DFT results

formula	symmetry	case	functional	result	measured
trigonal Hg3AsF6	P-31m	(10-11) surface	r2SCAN+rVV10	work function 5.64 eV	-
GaTaO4	C2/m	-	HSE06	calculated band gap 5.83 eV	GaTaO4 (P2/c): band gap = 4.61 eV (powder, diffuse reflectance)